Within PBEsol, Al3B2As5 [R3m] (+2.4% biaxial strain in the (10-10) plane, other dimensions held) is found to have an energy relative to the unstrained cell of 14.40 meV/atom and a mean in-plane stress, positive in tension of 4.786 GPa.
Within PBEsol, RbKZnSn intermetallic [No. 11] (biaxially strained by +2.4% in the (001) plane) is found to have a volume of 36.8 Å³ per atom.
CsVTe2 (cesium vanadium telluride) [No. 15] was studied in PBEsol, where its energy of formation equals -0.55 eV per atom.
Within r2SCAN, BaSrBiBr (barium strontium bismuth bromide) [No. 166] is found to have a lattice constant a of 5.492 Å, a lattice constant c of 39.04 Å, a density of 5.022 g/cm³ and a mean distance to the nearest neighbour of 3.326 Å.
Li2SrSe2 (lithium strontium selenide) [No. 164] was studied in r2SCAN, where its lattice constant a equals 4.330 Å, its lattice constant c equals 7.148 Å, its density equals 3.712 g/cm³, its mean distance to the nearest neighbour equals 2.686 Å and its mean distance from Li to its 4 nearest neighbours equals 2.628 Å.
TiMo2Se6 (titanium molybdenum selenide) [No. 156] (biaxially strained by -1.5% in the (0001) plane) was studied in r2SCAN+D3(BJ), where its density of states within about 0.2 eV of the Fermi level equals 0.132 states/eV per atom, its energy relative to the unstrained cell equals 6.214 meV/atom and its mean in-plane stress, positive in tension equals -3.282 GPa.
Within r2SCAN, ZnSe (zinc selenide) [No. 160] (in the ZnS lattice) is found to have a mean distance to the nearest neighbour of 2.333 Å and a mean distance from the Se site to its 4 nearest neighbours of 2.334 Å.
Within optB88-vdW, Ba2Ca8ZnCd intermetallic [No. 139] is found to have a volume of 39.3 Å³ per atom.
Ca8CoPt intermetallic [No. 225] was studied in r2SCAN, where its energy of formation equals -0.12 eV per atom.
Within GFN1-xTB (tight binding), Ga3BP4 [No. 115] is found to have a volume of 19.8 Å³ per atom.
Within HSE06, MgPb2Zn2S5 [R3m] is found to have a calculated band gap of 1.09 eV.
KMg2Cd2As3 (potassium magnesium cadmium arsenide) [No. 166] was studied in PBEsol, where its energy of formation equals -0.44 eV per atom.
Within PBEsol, AlGa3N3As [No. 8] is found to have an energy of formation of -0.39 eV per atom.
Experiment gives unstrained AlN (wurtzite, P63mc) a band gap of 6.2 eV (300 K, direct). Within PBE0, wurtzite AlN [No. 186] (biaxially strained by -0.75% in the (11-20) plane) is found to have a calculated smallest direct gap of 6.405 eV.
Ga5NP4 [No. 160] was studied in HSE06, where its energy of formation equals -0.36 eV per atom.
Within LDA, La2AgCuSi2 [P-6m2] is found to have a density of states within about 0.2 eV of the Fermi level of 0.454 states/eV per atom.
Within r2SCAN+D3(BJ)-ATM, BaHgO2 (barium mercury oxide) [No. 194] is found to have an energy of formation of -1.80 eV per atom.
Within rVV10+SOC, L10 AuCu [P4/mmm] is found to have a density of states within about 0.2 eV of the Fermi level of 0.326 states/eV per atom and a mean Fermi velocity of 8.872 10⁵ m/s.
SnNi3Ge2 (tin nickel germanide) [No. 191] was studied in PBEsol+DMFT, where its largest lasting moment of a d shell in the paramagnet equals 0.054 μB, its largest instantaneous moment of a d shell equals 0.971 μB and its mass enhancement of the quasiparticles equals 1.173.
Within PBEsol, TaCoIr2 intermetallic [No. 119] (remark: without LO-TO splitting) is found to have a top optical phonon of 198 cm⁻¹.
NaTbO2 (sodium terbium oxide) [No. 141] (biaxially strained by +0.5% in the (001) plane) was studied in HISS, where its net moment equals 1.50 μB per atom.
Within PBEsol, BaCa2SrTaNbO9 [No. 156] (remark: doubtful) is found to have a hole mass (harmonic mean over directions) of 1.893 m_e.
Y3Ni2Au intermetallic [No. 123] (in the Y3Ni2Cu lattice) was studied in PET-OMat-S (machine-learned potential) (remark: without LO-TO splitting), where its top optical phonon equals 185 cm⁻¹.
SnPbGe4 (tin lead germanide) [No. 44] (sheared by +4.5% between the [010] and [100] axes) was studied in vdW-DF-cx, where its calculated band gap equals 0.00 eV.
Within PBEsol, Ba2SeH2 [No. 139] is found to have an elastic Debye temperature of 222.2 K.
Ge2STe [No. 8] (biaxially strained by -0.5% in the (001) plane) was studied in r2SCAN (remark: doubtful: it relaxed to a cell whose proportions differ from the given one's by over 8%), where its calculated smallest direct gap equals 0.942 eV.
Ga3Al2N4P [No. 8] (under biaxial strain of +2% in the (010) plane, other dimensions fixed) was studied in r2SCAN, where its energy relative to the unstrained cell equals 12.32 meV/atom and its mean in-plane stress, positive in tension equals 7.636 GPa.
Within r2SCAN, Na2HfSO6 [R-3] is found to have a mean electron mass of 0.53 electron masses.
HfMn3P2 [I4mm] (on the lattice of HfTi3P2) was studied in PBEsol (remark: without LO-TO splitting), where its top optical phonon equals 325 cm⁻¹.
Within PBEsol, SrZnC2N4 [Cmcm] is found to have an elastic Debye temperature of 326.9 K.
Experimentally, unstrained Ru (P63/mmc) has a volume of 13.57 Å³/atom (diffraction). hcp Ru [P63/mmc] (-1.5% uniaxial strain along [0001]) was studied in HSE06, where its volume equals 13.1 Å³ per atom.
Within MS0, HfZrVN2 (hafnium zirconium vanadium nitride) [No. 160] is found to have a volume of 12.5 Å³ per atom.